According to PET-MAD-S 1.6 (machine-learned potential), B2Al3P2As3 (space group No. 44) has a polycrystalline shear modulus in the Voigt-Reuss-Hill approximation of 61.98 GPa, a VRH-averaged elastic modulus E of 151.6 GPa, an isotropic Poisson ratio (VRH) of 0.223, a theoretical Vickers hardness (Hv, empirical model) of 9.360 GPa, a longitudinal sound speed in the polycrystalline material of 6.981 km/s and a speed of sound (shear waves, polycrystal) of 4.168 km/s.
According to LDA (VWN), gallium nitride (space group No. 194) (remark: doubtful) has a harmonic average of the effective mass of holes over crystal directions of 1.659 m₀. When GaN (wurtzite, P63mc) is measured, the hole mass is 0.8 m_e (approximate).
At the MACE-MPA-0+D3(BJ) (machine-learned potential) level, Na2ZnPbO4 (space group No. 20) shows a cell volume per atom of 15.8 Å³/atom.
At the DFT-r2SCAN level, a sheet of MoReSe4 (+0.75% biaxial strain in its plane) shows a DOS near EF (about ±0.2 eV) of 0.431 states/eV per atom.
At the PET-MAD-S 1.6 (machine-learned potential) level, GaAlBAs3 (space group No. 156) shows a minimum optical phonon frequency ω_min at the Γ point (imaginary modes negative) of 45.67 cm^-1.
According to DFT-PBE, FeCoNi (space group Pmm2) has a DOS near EF (about ±0.2 eV) of 0.765 states/eV per atom, a spin polarization near the Fermi level of -54.84 % and a maximum local spin moment of 2.617 μ_B.
According to DFT-PBE, NbSiC2 (space group No. 156) (under biaxial strain of +1% in the (0001) plane) (remark: doubtful: the average over energy may be far from the value at the Fermi level itself, and can even change the other way) has a DOS near EF (about ±0.4 eV) of 0.318 states/eV per atom.
According to PBE+U, a two-dimensional crystal of CdNi2Br6 has a valence band maximum below the vacuum level of 6.70 eV.
At the MACE-MPA-0 (machine-learned potential) level, zinc-blende hafnium carbide (space group No. 216) shows a bulk elastic modulus of 145 GPa. When HfC (Fm-3m) is measured, the bulk modulus is 242 GPa (room-temperature experiment of Brown et al. 1966).
According to DFT-PBE, germanium diselenide (space group No. 43) ((001) in-plane biaxial strain of +2.25%, no out-of-plane cell relaxation) (remark: doubtful) has a harmonic average of the effective mass of holes over crystal directions of 2.632 m₀.
At the DFT-r2SCAN level, Cu3TeS3Cl (space group No. 160) (under biaxial strain of +2% in the (0001) plane) shows a calculated direct gap Eg,dir of 0.981 eV.
According to DFT-PBEsol, GaAl2As3 (space group No. 156) (+1.6% [1-100] uniaxial strain, lateral dimensions fixed) has a CBM effective mass of 0.07 m₀.
According to DFT-PBE, Rb4SnO4 (space group No. 2) (+3% [100] uniaxial strain, lateral dimensions fixed) has a mean distance to the closest neighbouring atom of 2.381 Å, a distance from rubidium to the closest atom in its first coordination shell of 2.818 Å and a largest Rb–ligand distance in the first coordination shell of 3.318 Å.
At the PBE+D3(BJ) level, HfSnS4 (space group No. 164) (cell parameters taken from HfSnSe4) shows a bulk elastic modulus of 16 GPa.
According to revPBE, hcp titanium (under +1.8% shear between [0001] and [1-100]) has a DOS near EF (about ±0.2 eV) of 1.105 states/eV per atom, an average band velocity magnitude at EF of 2.667 10⁵ m/s, an E_strained − E_unstrained of 0.835 meV atom⁻¹ and a shear stress component of 0.812 GPa.
At the LAK level, chalcopyrite silver indium selenide shows a calculated direct gap Eg,dir of 0.708 eV. When it is measured, the band gap is 1.2 eV (powder, optical band gap).